First-principles data

GaAl$_{2}$P$_{2}$As (#119) | GFN1-xTB (tight binding) | elastic tensor component C$_{44}$ 45.06 GPa | Poisson's ratio (Hill) 0.282 | Vickers hardness H$_{V}$ from an empirical formula 5.248 GPa | longitudinal acoustic velocity (polycrystalline average) 5.883 km s⁻¹ | polycrystalline shear wave velocity 3.241 km s⁻¹ | θ$_{D}$ from elastic constants 385.0 K
TaMo2Pt (P42/mmc) | EAM (force field) | elastic tensor component C$_{44}$ 76.96 GPa | Poisson's ratio (Hill) 0.330 | longitudinal acoustic velocity (polycrystalline average) 5.088 km s⁻¹ | polycrystalline shear wave velocity 2.561 km s⁻¹ | θ$_{D}$ from elastic constants 335.3 K
ScSe (#225), fixed ScS cell | r²SCAN | elastic tensor component C$_{44}$ 29.45 GPa | direction-averaged Drude plasma frequency 6.760 eV | ρ × λ (directional average) 8.849 10⁻¹⁶ Ω m² | Poisson's ratio (Hill) 0.318
Al2CGe (P63/mmc) | r²SCAN | elastic tensor component C$_{44}$ 37.28 GPa | Poisson's ratio (Hill) 0.258 | longitudinal acoustic velocity (polycrystalline average) 7.234 km s⁻¹ | polycrystalline shear wave velocity 4.129 km s⁻¹ | θ$_{D}$ from elastic constants 579.5 K
half-Heusler HfPtGe (#216) | GGA-PBEsol | elastic tensor component C$_{44}$ 82.06 GPa | Poisson's ratio (Hill) 0.324 | longitudinal acoustic velocity (polycrystalline average) 4.406 km s⁻¹ | polycrystalline shear wave velocity 2.250 km s⁻¹ | θ$_{D}$ from elastic constants 281.1 K
NaInF2 (R-3m) | SevenNet-l3i5 (machine-learned potential) | elastic tensor component C$_{44}$ 7.43 GPa | Poisson's ratio (Hill) 0.325 | longitudinal acoustic velocity (polycrystalline average) 3.223 km s⁻¹ | polycrystalline shear wave velocity 1.640 km s⁻¹ | θ$_{D}$ from elastic constants 214.3 K
NiSn$_{2}$ (#164) | MACE-MPA-0 (machine-learned potential) | elastic tensor component C$_{44}$ 8.15 GPa | Poisson's ratio (Hill) 0.438 | longitudinal acoustic velocity (polycrystalline average) 3.196 km s⁻¹ | polycrystalline shear wave velocity 1.064 km s⁻¹ | θ$_{D}$ from elastic constants 130.5 K
LiPt$_{5}$ (#191) | PET-OMAD-S (machine-learned potential) | elastic tensor component C$_{44}$ 82.35 GPa | Poisson's ratio (Hill) 0.306 | longitudinal acoustic velocity (polycrystalline average) 4.378 km s⁻¹ | polycrystalline shear wave velocity 2.312 km s⁻¹ | θ$_{D}$ from elastic constants 298.4 K
Li2CuGe (F-43m) | GGA-PBEsol | elastic tensor component C$_{44}$ 74.14 GPa | Poisson's ratio (Hill) 0.216 | longitudinal acoustic velocity (polycrystalline average) 5.160 km s⁻¹ | polycrystalline shear wave velocity 3.104 km s⁻¹ | θ$_{D}$ from elastic constants 437.8 K
Nb$_{3}$Ru$_{2}$Al (#123) | PET-OMat-S (machine-learned potential) | elastic tensor component C$_{44}$ 83.12 GPa | Poisson's ratio (Hill) 0.331 | longitudinal acoustic velocity (polycrystalline average) 5.550 km s⁻¹ | polycrystalline shear wave velocity 2.788 km s⁻¹ | θ$_{D}$ from elastic constants 365.4 K
O3-NaRhO$_{2}$ | PET-OMAD-S (machine-learned potential) | elastic tensor component C$_{44}$ 59.31 GPa | Poisson's ratio (Hill) 0.270 | longitudinal acoustic velocity (polycrystalline average) 5.925 km s⁻¹ | polycrystalline shear wave velocity 3.326 km s⁻¹ | θ$_{D}$ from elastic constants 499.4 K
Si2GeSn (P-4m2), -1% biaxial strain in the (001) plane | GGA-PBEsol | elastic tensor component C$_{44}$ 55.72 GPa | strain energy per atom 1.875 meV per atom | mean in-plane stress (negative in compression) -1.255 GPa | Poisson's ratio (Hill) 0.241 | longitudinal acoustic velocity (polycrystalline average) 5.576 km s⁻¹ | polycrystalline shear wave velocity 3.259 km s⁻¹
CuAu-ordered GaAlN2 (P-4m2) | PET-OMAD-S (machine-learned potential) | elastic tensor component C$_{44}$ 150.4 GPa | Poisson's ratio (Hill) 0.262 | Vickers hardness H$_{V}$ from an empirical formula 16.10 GPa | longitudinal acoustic velocity (polycrystalline average) 8.352 km s⁻¹ | polycrystalline shear wave velocity 4.745 km s⁻¹ | θ$_{D}$ from elastic constants 707.7 K
TiNbC (#156) | PET-OMat-S (machine-learned potential) (remark: doubtful: the cell is unstable against strain in DFT) | elastic tensor component C$_{44}$ 33.44 GPa | Poisson's ratio (Hill) 0.342 | longitudinal acoustic velocity (polycrystalline average) 6.294 km s⁻¹ | polycrystalline shear wave velocity 3.084 km s⁻¹ | θ$_{D}$ from elastic constants 430.4 K
Li2AgGe (F-43m) | GGA-PBEsol | elastic tensor component C$_{44}$ 61.03 GPa | Poisson's ratio (Hill) 0.269
RuIr (#123), fixed NbIr cell | MACE-MPA-0 (machine-learned potential) | elastic tensor component C$_{44}$ 181.9 GPa | Poisson's ratio (Hill) 0.155 | longitudinal acoustic velocity (polycrystalline average) 4.895 km s⁻¹ | polycrystalline shear wave velocity 3.129 km s⁻¹ | θ$_{D}$ from elastic constants 404.4 K
chalcopyrite CuGaTe$_{2}$ | GGA-PBEsol | elastic tensor component C$_{44}$ 35.31 GPa | highest phonon frequency at q = 0 for the cell used in the calculation 205.4 cm⁻¹ | Poisson's ratio (Hill) 0.296 | longitudinal acoustic velocity (polycrystalline average) 3.905 km s⁻¹ | polycrystalline shear wave velocity 2.102 km s⁻¹ | θ$_{D}$ from elastic constants 233.4 K; vs experiment: longitudinal speed of sound 3.985 km/s (polycrystal, ultrasonic pulse-echo), transverse speed of sound 2.115 km/s (polycrystal, ultrasonic pulse-echo), Debye temperature 183 K (chalcopyrite)
HgZnSe2 (P3m1) | GGA-PBEsol | elastic tensor component C$_{44}$ 16.89 GPa | Poisson's ratio (Hill) 0.347 | longitudinal acoustic velocity (polycrystalline average) 3.429 km s⁻¹ | polycrystalline shear wave velocity 1.658 km s⁻¹ | θ$_{D}$ from elastic constants 188.3 K
L12 Pt$_{3}$Sn (#221), at p = 3 GPa | GGA-PBEsol | elastic tensor component C$_{44}$ 85.05 GPa | Poisson's ratio (Hill) 0.364 | longitudinal acoustic velocity (polycrystalline average) 4.332 km s⁻¹ | polycrystalline shear wave velocity 2.000 km s⁻¹ | θ$_{D}$ from elastic constants 266.9 K
CaGaSiH (P3m1) | GGA-PBEsol | elastic tensor component C$_{44}$ 41.05 GPa | Poisson's ratio (Hill) 0.195 | longitudinal acoustic velocity (polycrystalline average) 5.849 km s⁻¹ | polycrystalline shear wave velocity 3.602 km s⁻¹ | θ$_{D}$ from elastic constants 464.8 K
LiBiSe2 (R-3m) | PET-OMAD-S (machine-learned potential) | elastic tensor component C$_{44}$ 21.55 GPa | Poisson's ratio (Hill) 0.258 | longitudinal acoustic velocity (polycrystalline average) 3.192 km s⁻¹ | polycrystalline shear wave velocity 1.823 km s⁻¹ | θ$_{D}$ from elastic constants 211.1 K
Li$_{2}$MgPb (#225) | LDA | elastic tensor component C$_{44}$ 42.75 GPa | Poisson's ratio (Hill) 0.245
tetragonal TiH$_{2}$ | PET-OMAD-S (machine-learned potential) | elastic tensor component C$_{44}$ 25.20 GPa | Poisson's ratio (Hill) 0.438 | longitudinal acoustic velocity (polycrystalline average) 6.399 km s⁻¹ | polycrystalline shear wave velocity 2.124 km s⁻¹ | θ$_{D}$ from elastic constants 376.9 K
Cu$_{2}$AgSn (#187) | PET-OMat-S (machine-learned potential) | elastic tensor component C$_{44}$ 26.50 GPa | Poisson's ratio (Hill) 0.420
Ba (Im-3m), at 1.5 GPa | GGA-PBEsol | elastic tensor component C$_{44}$ 13.24 GPa | Poisson's ratio (Hill) 0.257 | longitudinal acoustic velocity (polycrystalline average) 2.263 km s⁻¹ | polycrystalline shear wave velocity 1.294 km s⁻¹ | θ$_{D}$ from elastic constants 115.4 K; vs experiment: Ba (Im-3m) at ambient pressure: C44 9.5 GPa (single crystal), longitudinal speed of sound 2080 m/s (295 K), Debye temperature 110 K (approximate value); Ba (W type (bcc), Im-3m) at ambient pressure: transverse speed of sound 1160 m/s, or 1.16 km/s; Ba (bcc, Im-3m) at ambient pressure: Poisson's ratio 0.28 (polycrystal, derived from measured elastic moduli)
B$_{4}$PAsSb$_{2}$ (#121) | PET-OMat-S+D3(BJ) (machine-learned potential) | elastic tensor component C$_{44}$ 120.1 GPa | Poisson's ratio (Hill) 0.173 | Vickers hardness H$_{V}$ from an empirical formula 15.03 GPa | longitudinal acoustic velocity (polycrystalline average) 6.810 km s⁻¹ | polycrystalline shear wave velocity 4.281 km s⁻¹ | θ$_{D}$ from elastic constants 568.8 K
HfTi$_{2}$CN$_{2}$ (#164) | PET-OMat-S (machine-learned potential) | elastic tensor component C$_{44}$ 172.2 GPa | Poisson's ratio (Hill) 0.227 | longitudinal acoustic velocity (polycrystalline average) 7.542 km s⁻¹ | polycrystalline shear wave velocity 4.481 km s⁻¹ | θ$_{D}$ from elastic constants 672.5 K
otavite (CdCO3) (R-3c) | PET-OMAD-S (machine-learned potential) | elastic tensor component C$_{44}$ 35.91 GPa | Poisson's ratio (Hill) 0.341 | longitudinal acoustic velocity (polycrystalline average) 5.431 km s⁻¹ | polycrystalline shear wave velocity 2.667 km s⁻¹ | θ$_{D}$ from elastic constants 395.8 K
NaCu2 (P6/mmm) | PET-OMat-S (machine-learned potential) | elastic tensor component C$_{44}$ 22.52 GPa | Poisson's ratio (Hill) 0.281 | longitudinal acoustic velocity (polycrystalline average) 3.458 km s⁻¹ | polycrystalline shear wave velocity 1.908 km s⁻¹ | θ$_{D}$ from elastic constants 240.3 K
AgCuAl (#156) | EAM (force field) | elastic tensor component C$_{44}$ 32.81 GPa | Poisson's ratio (Hill) 0.360 | longitudinal acoustic velocity (polycrystalline average) 4.874 km s⁻¹ | polycrystalline shear wave velocity 2.282 km s⁻¹ | θ$_{D}$ from elastic constants 307.6 K
TaRhCo$_{2}$ (#123) | PET-OMAD-S (machine-learned potential) | elastic tensor component C$_{44}$ 182.7 GPa | Poisson's ratio (Hill) 0.257 | longitudinal acoustic velocity (polycrystalline average) 5.691 km s⁻¹ | polycrystalline shear wave velocity 3.253 km s⁻¹ | θ$_{D}$ from elastic constants 463.8 K
AgCuSn2 (P-3m1) | MACE-MPA-0 (machine-learned potential) | elastic tensor component C$_{44}$ 23.13 GPa | Poisson's ratio (Hill) 0.356 | longitudinal acoustic velocity (polycrystalline average) 3.216 km s⁻¹ | polycrystalline shear wave velocity 1.522 km s⁻¹ | θ$_{D}$ from elastic constants 182.7 K